At the r2SCAN level, Ra2TiSnO6 (space group P63mc) shows an energy of formation of -2.81 eV per atom.

According to r2SCAN+rVV10, Hg3(BO3)2 (space group R-3c) has a calculated band gap of 2.93 eV.

According to r2SCAN, ZnBa$_3$S$_4$ (space group #36) has a net moment of 0.00 μB per atom.

At the r2SCAN level, PdLi$_2$ (space group #191) shows a density of 4.82 g/cm³, an energy above competing phases of -23 meV/atom, a cohesive energy of 2.76 eV/atom and a states at Fermi level of 0.23 per eV per atom.

At the PBEsol level, YRh2 (space group Fd-3m) shows a net moment of 0.00 μB per atom.

According to the Bethe-Salpeter equation (on r2SCAN's bands), cesium borohydride (CsBH$_4$) (space group #137) has a binding energy of the lowest singlet exciton by the Bethe-Salpeter equation of 1.384 eV and a height of the first bright exciton above the lowest singlet of 0.000 meV.

According to r2SCAN+rVV10, In$_2$LiP$_2$ (space group #166) has a calculated Kane energy of the transition across the least direct gap of 3.13 eV and a calculated height of the onset of absorption above the band gap of 0.33 eV.

At the PBEsol with the coupling to phonons level, Ru$_2$CaAs$_2$ (space group #139) shows a Sommerfeld coefficient γ of 4.36 mJ/(mol K²).

At the r2SCAN, from the optical spectrum level, NiAs-type cobalt monoantimonide shows a plasma energy of the free electrons of 5.57 eV.

At the r2SCAN level, cesium graphite (CsC$_8$) (space group #191) shows an energy of formation of -0.07 eV per atom. As measured, CsC8 (phase not stated) has a formation enthalpy of -83.2 kJ/mol.

According to r2SCAN, from the optical spectrum, ZnSc$_3$C (space group #221) has a plasma energy of the free electrons of 2.38 eV.

According to r2SCAN, IrBaSb (space group #198) has an energy of formation of -0.78 eV per atom.

At the HSE06 level, ZrRbSF$_3$ (space group #51) shows a calculated band gap of 2.98 eV.

According to a fit to the RPA's screening (on r2SCAN's bands), Sr$_3$SbI$_3$ (space group #221) has an inverse range of the screening of 1.11 Å⁻¹.

According to r2SCAN+rVV10, Al$_2$LiSe$_3$I (space group #8) has a static permittivity of 6.6.

At the r2SCAN level, AlOs$_2$Si (space group #123) shows an energy of formation of -0.46 eV per atom.

At the r2SCAN level, NaBiS2 (space group R-3m) shows an energy of formation of -0.88 eV per atom.

According to r2SCAN, Ba4O3Te (space group Pmmm) has a net moment of 0.00 μB per atom.

According to optB86b-vdW, BiTe$_3$ (space group #166) has a calculated least direct gap of 0.24 eV.

According to r2SCAN, ScBiO$_2$S (space group #156) has an electronic permittivity of 7.54, a lowest optical vibration at Γ of 114 cm⁻¹ and a highest vibration at Γ, with the longitudinal shift of 578 cm⁻¹.

According to r2SCAN+rVV10, HgTaS2 (space group Pmc21) has a volume of 21.4 Å³ per atom.

At the r2SCAN+U level, perovskite NiLaO$_3$ (space group #167) shows a largest atomic moment of 1.19 μB, a magnetisation of 0.20 T, a size of the spin polarisation at Fermi level of 100 % and a lead of parallel spins over the best other order of 36 meV per magnetic atom.

According to PBE, BaRa (space group #221) has an energy of formation of 0.01 eV per atom.

At the r2SCAN level, ZnAuLi$_6$ (space group #225) shows a volume of 15.9 Å³ per atom.

According to HSE06+D3, indium selenide chloride (InSeCl) (space group #8) has a calculated least direct gap of 2.74 eV, a density of 5.00 g/cm³ and an energy above competing phases of 16 meV/atom. In experiments on InSeCl (CdCl2 type, R-3m), the density is 4.52 g/cm³ (experimental density, not X-ray).

At the r2SCAN level, Sn$_2$Hg$_2$SrNa (space group #187) shows a volume of 27.1 Å³ per atom.

According to r2SCAN+rVV10, Ti2CF2 (space group R-3m) has a density of 4.32 g/cm³, an energy above competing phases of -28 meV/atom, a cohesive energy of 6.30 eV/atom and a states at Fermi level of 0.39 per eV per atom.

According to r2SCAN, Cd$_2$CaP$_2$ (space group #164) has a volume of 22.4 Å³ per atom. Experiment gives it a volume of 22.28 Å³/atom (diffraction).

According to r2SCAN, Y$_2$CTe (space group #166) has a net moment of 0.00 μB per atom.

At the a calculation of effective masses (r2SCAN on HSE06's structure, without spin-orbit coupling) level, Ba$_2$TiO$_6$Te (space group #160) shows a hole mass in the lightest direction of 0.83 mₑ, a hole mass in the heaviest direction of 1.12 mₑ, a holes' distance to the next band at their edge of 1.59 eV, an electrons' least distance to the next band, among the states near their edge of 0.18 eV and a holes' least distance to the next band, among the states near their edge of 1.47 eV.

According to r2SCAN, PaAgLa$_2$O$_6$ (space group #194) has a net moment of 0.00 μB per atom.

According to r2SCAN, TiBe5 (space group P6/mmm) has an energy of formation of -0.22 eV per atom.